Compound  Space group  Case  Method  Remark  Result  lab value
SnSi2Ge3  P3m1  -  DFT (PBEsol)  -  volume per atom 23.6 A^3/atom  -
Sn2SiGe3  P3m1  point defect V_Sn× (site 2 of 4), pure-element reservoirs, 36-atom supercell  AM05  doubtful: it includes the strain energy of another functional's geometry  energy of formation 1.10 eV  -
GaP(110) surface  -  11.5-Å-thick slab  DFT (PBEsol)  -  ionization potential (IP) 5.31 eV  ionisation energy = 6.01 eV ((110) face)
Y2CoGa8  P4/mmm  neutral Ga vacancy (site 3 of 3), 33-atom cell  DFT (PBE)  -  average DOS within approximately ±0.4 eV of the Fermi level 0.375 states/eV per atom  -
Al4P2AsSb  Pmm2  Te substituting for As, 1 in 4  DFT (PBEsol)  -  cell parameter a 4.034 Å; lattice parameter b 8.066 Å; c lattice constant 5.733 Å; ⟨d⟩ from the doped site to its 4 NNs 2.704 Å; per-atom volume change ΔV/V_0 1.211 %  -
MgO  -  -  hybrid DFT (HSE06)  -  computed E_gap 6.48 eV  band gap = 7.7 eV (approximate)
PdPtGe2(010) surface  Pmc21  18.5-Å-thick slab  DFT (PBEsol)  -  computed E_gap 0.00 eV  -
GaInNSb  P3m1  -  DFT (PBE)  -  average DOS within approximately ±0.2 eV of the Fermi level 0.216 states/eV per atom; ⟨v_F⟩ 4.073 10⁵ m/s  -
Mn2Mg2N  P4/mmm  -  DFT (PBE)  not the ground state  average DOS within approximately ±0.4 eV of the Fermi level 0.682 states/eV per atom; spin polarization P close to the Fermi level -24.75 %; largest on-site spin moment 3.617 μB  -
BiCdS2Br(100) surface  C2/m  6.6-Å-thick slab  HSE06@PBE  -  electron affinity χ 3.90 eV  -
In6Se3Te2S  Cm  nanosheet, 1-layer-thick film  r2SCAN+D4  doubtful  ionization potential (IP) 5.93 eV  -
SnAlAu2(11-20) surface  P-6m2  6.1-Å-thick slab  DFT (PBEsol)  -  γ_surf 0.89 J/m2  -
orthorhombic MnP  Pnma  (001) surface, 5.8 Å film  DFT (PBE)  -  γ_surf 1.95 J/m2  -
ReSTe  I-4m2  point defect Te_i×, 24-site supercell  DFT (PBEsol)  -  largest displacement of a host atom 1.331 Å  -
RuHfSr2O6  I4/m  point defect Cl_O (6-fold site), x_Cl = 16.7%  DFT (r2SCAN)  doubtful  average DOS within approximately ±0.4 eV of the Fermi level 0.115 states/eV per atom; spin polarization P close to the Fermi level -84.95 %  -
ordered Zn0.5Cd0.5S  P-4m2  -  DFT (PBEsol)  -  density 4.605 g cm⁻³; mean nearest-neighbor separation 2.381 Å; mean bond length at the Cd site for 4-fold coordination 2.506 Å; mean bond length at the Zn site for 4-fold coordination 2.339 Å  -
NbSi2  -  (0001) film, about 9 Å thick  DFT-LDA  -  electron work function 4.24 eV  -
ordered Hf0.5Ti0.5O2  Cm  point defect Nb_Ti (6-fold site), sublattice concentration 1/8  DFT (PBE)  -  substitution energy E_sub 1.38 eV  -
anatase-type ZrO2(001) surface  I41/amd  16.2-Å-thick slab  HSE06@PBE  -  ionization potential (IP) 7.15 eV  -
Ti4Fe3Co  Im-3m  -  EAM (force field)  -  arithmetic mean of the Voigt and Reuss shear moduli 50.35 GPa; E_Hill 134.8 GPa; ω_max(Γ) of the simulation cell 314.5 cm-1; ΔE_mix vs. Pm-3m TiFe and Pm-3m TiCo -7.446 meV/atom; isotropic Poisson ratio (VRH) 0.339; polycrystalline longitudinal elastic wave velocity v_l 5.787 km/s  -
Co2RhRu  P4/mmm  -  MACE-MPA-0 (machine-learned potential)  without LO-TO splitting  maximum zone-center phonon frequency (no LO-TO splitting) 221 cm-1  -
TiNb2HfSi4  R3m  point defect V_Nb× (site 1 of 2), pure-element reservoirs, 32-atom supercell  LAK  doubtful: it includes the strain energy of another functional's geometry  energy of formation 2.23 eV  -
ordered Sc0.5In0.5N(110) surface  P4/mmm  4.5-Å-thick slab  DFT (PBEsol)  -  γ_surf 1.03 J/m2  -
AgAu(11-20) surface  R-3m  7.3-Å-thick slab  revPBE  doubtful: it includes the strain energy of another functional's geometry  γ_surf 0.73 J/m2  -